Crystal	Symmetry	System	Method	Result	experiment
Br5 K2 Sb1	C2	-	DFT-PBEsol	lattice constant a 13.96 Å; lattice constant b 6.042 Å; lattice constant c 9.272 Å; density 3.005 g/cm³; mean distance to the nearest neighbour 2.843 Å; β of the conventional cell 122.1 °	-
Ti2NbZn	I4/mmm	-	DFT-r2SCAN	lattice constant a 3.966 Å; lattice constant c 8.322 Å; density 6.446 g/cm³; mean distance to the nearest neighbour 2.804 Å; shortest distance between two atoms 2.804 Å	-
antifluorite Mg2Ge	Fm-3m	Cl_Ge center, 1 in 16	DFT-r2SCAN	lattice constant a 6.396 Å; mean distance from the doped site to its 8 nearest neighbours 3.090 Å; change in volume per atom 1.361 %	-
Pb5 S1 Se5 Sn1	P1	-	DFT-HSE06	lattice constant a 4.322 Å; lattice constant b 8.664 Å; lattice constant c 9.733 Å	-
Al2 Au3	R-3m	-	DFT-r2SCAN	lattice constant a 3.095 Å; lattice constant c 30.73 Å	-
Ag2 O3 S1	P21/c	-	DFT-HSE06	lattice constant a 4.721 Å; lattice constant b 7.985 Å; lattice constant c 10.40 Å; density 5.335 g/cm³; mean distance to the nearest neighbour 1.796 Å; β of the conventional cell 110.0 °	a = 4.651, b = 7.891, c = 11.173 Å (diffraction, on the paper's own axes), density = 5.4 g/cm³
N3 W2	Cm	-	DFT-r2SCAN	lattice constant a 4.992 Å; lattice constant b 8.592 Å; lattice constant c 5.341 Å	-
Pt5 Rh4	I4/mmm	-	DFT-r2SCAN	lattice constant a 8.230 Å; lattice constant c 3.877 Å; density 17.54 g/cm³; mean distance to the nearest neighbour 2.723 Å; mean distance from Rh to its 12 nearest neighbours 2.738 Å	-
Ag2 Au7	P-31m	Zn_Au center (next to 6 Ag and 6 Au), 1 in 21	DFT-r2SCAN	lattice constant a 4.997 Å; lattice constant c 7.224 Å; mean distance from the doped site to its 12 nearest neighbours 2.865 Å; change in volume per atom -0.479 %	-
As5 In7 Sb2	C2/m	Se_Sb center, 1 in 4	DFT-PBEsol	lattice constant a 7.003 Å; lattice constant b 28.69 Å; lattice constant c 4.035 Å; mean distance from the doped site to its 6 nearest neighbours 2.880 Å; change in volume per atom -1.033 %	-
Cd1 Hg3 Se3 Te1	R3m	Zn_Hg center, 1 in 12	DFT-r2SCAN	lattice constant a 8.812 Å; lattice constant c 10.82 Å; mean distance from the doped site to its 4 nearest neighbours 2.527 Å; change in volume per atom -1.566 %	-
In14 Ni3 Pd3	R3m	Pt_Ni center, 1 in 6	DFT-r2SCAN	lattice constant a 13.25 Å; lattice constant c 8.111 Å; mean distance from the doped site to its 9 nearest neighbours 2.797 Å; change in volume per atom 0.861 %	-
Cd1 Ni4 Pr1	F-43m	In_Cd center, 1 in 4	DFT-PBEsol	lattice constant a 6.963 Å; mean distance from the doped site to its 16 nearest neighbours 2.919 Å; change in volume per atom 0.344 %	-
Ag2 Al1 B1 S4	C2	-	DFT-HSE06	lattice constant a 7.907 Å; lattice constant b 9.549 Å; lattice constant c 5.591 Å; density 4.248 g/cm³; mean distance to the nearest neighbour 2.134 Å; mean distance from Al to its 4 nearest neighbours 2.264 Å	-
Co1 Ni1	P-6m2	-	DFT-PBEsol	lattice constant a 2.452 Å; lattice constant c 3.989 Å; density 9.403 g/cm³; mean distance to the nearest neighbour 2.446 Å; shortest distance between two atoms 2.446 Å	-
TiCo2Ni3Al4	P4mm	Zn substituting for Al (site 2 of 4), 12.5% Zn	DFT-r2SCAN	lattice constant a 2.823 Å; lattice constant c 14.88 Å; mean distance from the doped site to its 8 nearest neighbours 2.460 Å; change in volume per atom 0.047 %	-
Nb1 Se2	P63/mmc	Co_Nb center (site 2 of 2), 1 in 12	r²SCAN+rVV10	lattice constant a 3.466 Å; lattice constant c 25.27 Å; mean distance from the doped site to its 6 nearest neighbours 2.536 Å; change in volume per atom -0.073 %	-
wurtzite-stannite Cu2HgSiS4	-	Se_Hg center, 1 in 4	DFT-r2SCAN	lattice constant a 7.643 Å; lattice constant b 6.390 Å; lattice constant c 6.349 Å; mean distance from the doped site to its 4 nearest neighbours 2.506 Å; change in volume per atom 0.862 %	-
Ag1 Pd2 Sb1	Fm-3m	-	DFT-r2SCAN	lattice constant a 6.493 Å; density 10.74 g/cm³; mean distance to the nearest neighbour 2.811 Å; shortest distance between two atoms 2.811 Å	-
C15 ZrMo2	-	vanadium substitutional on Zr, 1 in 8	DFT-r2SCAN	lattice constant a 7.562 Å; mean distance from the doped site to its 16 nearest neighbours 3.146 Å; change in volume per atom -1.425 %	-
Ni1 Sb3 Zr5	P63/mcm	Co_Ni center, 1 in 4	DFT-r2SCAN	lattice constant a 8.614 Å; lattice constant c 5.788 Å; mean distance from the doped site to its 8 nearest neighbours 2.658 Å; change in volume per atom 0.060 %	-
Si1 Te1	R-3m	-	r²SCAN+rVV10	lattice constant a 3.857 Å; lattice constant c 23.98 Å; density 5.022 g/cm³; mean distance to the nearest neighbour 2.673 Å; mean spacing of the layers 7.992 Å	-
Ba4BiI5	Immm	-	DFT-r2SCAN	lattice constant a 5.240 Å; lattice constant b 9.455 Å; lattice constant c 20.13 Å	-
Ag8 Mg1 Sn2	P-1	-	DFT-r2SCAN	lattice constant a 4.143 Å; lattice constant b 6.650 Å; lattice constant c 7.977 Å	-